{"formula": "BeKBAs2", "sg": "I-4m2", "xc": "r2SCAN+rVV10", "energy of formation [eV/atom]": -0.13}
{"formula": "Zn12(NH2)12ClF11", "sg": "Cm", "xc": "r²SCAN", "energy of formation [eV/atom]": -1.01}
{"formula": "W5Ge3", "sg": "I4/mcm", "xc": "PBEsol", "energy of formation [eV/atom]": 0.30}
{"formula": "Lu2Cu2O5", "sg": "Pna21", "xc": "r2SCAN+U", "energy of formation [eV/atom]": -2.53}
{"formula": "HgBaTe2", "sg": "I-42d", "xc": "r2SCAN+rVV10", "energy of formation [eV/atom]": -1.01}
{"formula": "calcium zirconium trioxide", "sg": "R-3", "measured": "CaZrO3 (Pnma): formation enthalpy -1776 kJ/mol (powder, 298.15 K, hydrofluoric acid solution calorimetry)", "xc": "r²SCAN", "energy of formation [eV/atom]": -3.58}
{"formula": "lutetium disilicate", "sg": "C2/m", "xc": "HSE06", "energy of formation [eV/atom]": -3.35}
{"formula": "PbAl2O4", "sg": "P21", "xc": "r²SCAN", "energy of formation [eV/atom]": -2.69}
{"formula": "HfCs4Se4", "sg": "P-43n", "xc": "r2SCAN+rVV10", "energy of formation [eV/atom]": -1.56}
{"formula": "ordered Sn0.125Ge0.375Si0.5", "sg": "I-42m", "xc": "HSE06", "energy of formation [eV/atom]": 0.07}
{"formula": "ordered AgTa0.5Nb0.5O3", "sg": "R3", "xc": "r2SCAN+rVV10", "energy of formation [eV/atom]": -2.19}
{"formula": "CrSrF5", "sg": "C2/c", "xc": "r2SCAN+U", "energy of formation [eV/atom]": -3.55}
{"formula": "K2Rb2Cs2O", "sg": "I41/acd", "xc": "r²SCAN", "energy of formation [eV/atom]": -0.47}
{"formula": "RhSiTe", "sg": "P21/c", "xc": "HSEsol", "energy of formation [eV/atom]": -0.75}
{"formula": "GaTmAs", "sg": "Cmcm", "case": "NM calculation", "xc": "r²SCAN", "energy of formation [eV/atom]": -1.06}
{"formula": "CuAu2O4", "sg": "I41/a", "xc": "r2SCAN+U", "energy of formation [eV/atom]": -0.34}
{"formula": "GaAg4Pt2", "sg": "I4/mmm", "xc": "r²SCAN", "energy of formation [eV/atom]": -0.25}
{"formula": "Ca", "sg": "I4/mmm", "xc": "r²SCAN", "energy of formation [eV/atom]": 0.02}
{"formula": "YbMgB24C4", "sg": "Imm2", "xc": "r²SCAN", "energy of formation [eV/atom]": -0.24}
{"formula": "Zr3Ni2CuSn3", "sg": "P3m1", "xc": "r²SCAN", "energy of formation [eV/atom]": -0.62}
{"formula": "BiPb3Te2", "sg": "I4/mmm", "xc": "r2SCAN+rVV10", "energy of formation [eV/atom]": -0.28}
{"formula": "CuKS", "sg": "Cmcm", "xc": "r2SCAN+rVV10", "energy of formation [eV/atom]": -0.85}
{"formula": "Nb3FeBi2O12", "sg": "Pc", "xc": "r2SCAN+U", "energy of formation [eV/atom]": -2.41}
{"formula": "Zn2AgBO4", "sg": "I-42m", "xc": "HSE06", "energy of formation [eV/atom]": -1.54}